Si5GeSn4 (space group I-4m2) / PBEsol0+SOC / atomic volume 25.3 Å^3/atom
NbTiMo4 (space group Cmm2) / PET-OMAD-S (machine-learned potential) / atomic volume 15.7 Å^3/atom
TaN (space group P6_3/mmc) / HISS+SOC / atomic volume 10.5 Å^3/atom [measured: volume 9.89 Å³/atom (diffraction)]
VPt3Zn2 (space group P4/mmm) / PBEsol (remark: without LO-TO splitting) / highest-frequency Γ mode without LO–TO splitting 283 cm^-1
Pt5Ag (space group P4/mmm) / HSE06 / lowest Γ-point phonon frequency excluding acoustic modes (imaginary reported as negative) 39.95 cm^-1
TaTi3CN (space group Imm2) / OFR2 / D(E) averaged from about 0.2 eV below to about 0.2 eV above E_F 0.433 states/eV per atom
CaAgO2 (space group P4/mmm) / PBEsol / atomic volume 13.2 Å^3/atom
Ga2Al2AsP3 (space group P3m1) / PBEsol / atomic volume 20.9 Å^3/atom
ZnTl2SnAs4 (space group I-42m), on the lattice of ZnTl2SnP4 / r²SCAN+SOC / calculated E_g 0.00 eV
half-Heusler ZrPtSn, uniaxially strained by +3% along [001] / DSH / calculated minimum direct band gap 1.670 eV
Mg2Cd4S3Se3 (space group P3m1), at 1.5 gigapascals / PBEsol / atomic volume 25.0 Å^3/atom
CuInTeS (space group Cc) / HSE06 (remark: doubtful: it includes the strain energy of another functional's geometry) / formation energy referenced to the I-42d phases of CuInS2 and CuInTe2 27.90 meV per atom
Cd3Zn2S4Se (space group R3m), ε = -1.5% along [11-20], all other strain components zero / PBEsol / lowest Γ-point phonon frequency excluding acoustic modes (imaginary reported as negative) 25.19 cm^-1
Al3BN2P2 (space group P-4m2) / LDA / B_0 154 GPa
Ca2AuZn3 (space group Cm) / PBEsol / lowest Γ-point phonon frequency excluding acoustic modes (imaginary reported as negative) 76.57 cm^-1 / electron-phonon coupling strength λ 0.411 / mean free path of electrons at 300 K 5.795 nm
Ba2IrCu (space group R3m), +1.5% equibiaxial strain in (0001), other strain components zero / r2SCAN / lowest Γ-point phonon frequency excluding acoustic modes (imaginary reported as negative) 54.65 cm^-1